When a neutral Ti-on-Hf antisite (next to 4 C and 2 N) in Hf2Ti4C3N3 (P1) (24-atom cell, from the pure elements) is calculated with PET-OMat-S (machine-learned potential), the formation energy E_f is 0.15 eV. We ran GGA-PBE on Na4Li2MnCl8 (I4/mmm) and found that its magnetic moment per atom is 0.33 μ_B/atom. When the (100) TiSi2-type titanium digermanide surface (3.7 Å slab) is calculated with LDA, the work function is 4.27 eV. We ran PET-OMat-S (machine-learned potential) on SrCdSnH2 (P3m1) and found that its ΔE_f is -0.28 eV/atom. When a sheet of tetradymite-type Bi2SeTe2 (R-3m) (1 layer) is calculated with PBE+D3(BJ), the ionization potential (IP) is 5.39 eV. When MgZn4S3O2 (Imm2) is calculated with MACE-MPA-0 (machine-learned potential), the ΔE_f is -1.23 eV/atom. We ran r²SCAN+rVV10 on a two-dimensional (2D) nanosheet of BiSbTe3 (C2/m) (2 monolayers) and found that its ionization potential (IP) is 4.91 eV. When the (100) TiTa2W3 surface (P2/m) (8.4 Å slab) is calculated with GGA-PBEsol, the DOS near E_F (about ±0.2 eV) is 1.137 states/eV per atom. When a sheet of BN (P-6m2) (2 layers) is calculated with HSE06@PBE, the calculated VBM–CBM gap is 5.71 eV. Experiment gives BN (P-6m2) an optical gap of 6.1 eV (film, 1 layer, 10 K, deep-UV reflectance and photoluminescence). We ran HSE06@PBE on the (110) surface plane of Li2GeO3 (lithium metagermanate) (Cmc2_1) (14.3 Å slab) and found that its calculated lowest direct bandgap is 5.256 eV. In experiments on bulk Li2GeO3 (Cmc21), the optical gap is 6.0 eV. We ran LDA on TaMoC2 (P-6m2) and found that its unit cell dimension a is 2.941 Å, its unit-cell edge length c is 5.654 Å, its ρ is 11.80 g/cm³, its mean nearest-neighbour (NN) spacing is 2.191 Å and its minimum nearest-neighbour distance is 2.172 Å. We ran RPBE on the (001) surface plane of ZnWO4 (zinc tungstate) (P2/c) (10.0 Å slab) and found that its electron affinity is 4.32 eV. When SiCO4 (C222_1) is calculated with GGA-PBEsol, the unit cell dimension a is 6.263 Å, the lattice constant b is 6.266 Å and the unit-cell edge length c is 6.237 Å. When Pb substituting for In in InTe (P63/mmc) (1 in 16) is calculated with HSE (remark: doubtful), the net μ_spin per cell is 0.500 Bohr magnetons and the largest atomic spin magnetic moment is 0.064 Bohr magnetons. We ran HSE06@PBE on a substitutional Br impurity at the Cl site in fluorite-type strontium chloride (Fm-3m) (1 out of 16) and found that its calculated widest DOS gap near the Fermi level E_F is 6.381 eV and its calculated energy of the lowest unoccupied state relative to the highest occupied state is 6.381 eV. In experiments on undoped SrCl2 (Fm-3m), the band gap is 7.5 eV (Cl K and L2). When the (11-20) surface of Ga2AlN3 (P3m1) (4.7 Å film) is calculated with MACE-MPA-0 (machine-learned potential), the specific surface energy is 1.79 J/m^2. We ran RPBE on a neutral Co-on-S antisite defect (4-fold site) in Co9S8 (nonacobalt octasulfide) (I4/mmm) (supercell size: 34 atoms, chemical potential limit: Co-rich) (remark: doubtful: it includes the strain energy of another functional's geometry) and found that its formation energy E_f is 3.24 eV. We ran Stillinger-Weber (force field) on Cd2ZnHgSSe3 (Pm) and found that its S-wave velocity of the polycrystalline material is 2.196 km/s and its Debye temperature (elastic) is 246.9 K. We ran EAM (force field) on TiMoCo (Ima2) and found that its Voigt–Reuss–Hill shear modulus is 76.05 GPa, its isotropic Young's modulus in the Voigt–Reuss–Hill (VRH) scheme is 200.3 GPa, its Poisson's ratio from the Hill-averaged bulk and shear moduli is 0.317, its polycrystalline longitudinal sound velocity is 6.125 km/s, its S-wave velocity of the polycrystalline material is 3.170 km/s and its Debye temperature (elastic) is 430.0 K. When a substitutional Cd impurity at the Al site in Sc2LaAlO6 (R3) (1 out of 4) is calculated with WC (remark: doubtful: a missing or small moment may come from starting with too little spin, or none), the net μ_spin per cell is 0.000 Bohr magnetons and the largest atomic spin magnetic moment is 0.000 Bohr magnetons. We ran GGA-PBEsol on the (110) CoNiSi2 surface (Pmm2) (6.5 Å slab) and found that its work function is 4.91 eV. When the (11-20) CuPt-ordered GaP0.5As0.5 surface (R3m) (4.0 Å slab) is calculated with HSE06@PBE, the calculated VBM–CBM gap is 2.44 eV. Experimentally, bulk GaP0.5As0.5 (alloy, F-43m) has a band gap of 2.0 eV (300 K). We ran LDA on the (100) FeCoNi surface (C2/m) (5.9 Å slab) and found that its specific surface energy is 2.50 J/m^2. We ran PBE+D3(BJ) on a neutral H interstitial defect in spinel magnesium indium oxide (28 atoms per supercell) and found that its calculated widest DOS gap near the Fermi level E_F is 1.760 eV and its calculated energy of the lowest unoccupied state relative to the highest occupied state is 0.000 eV.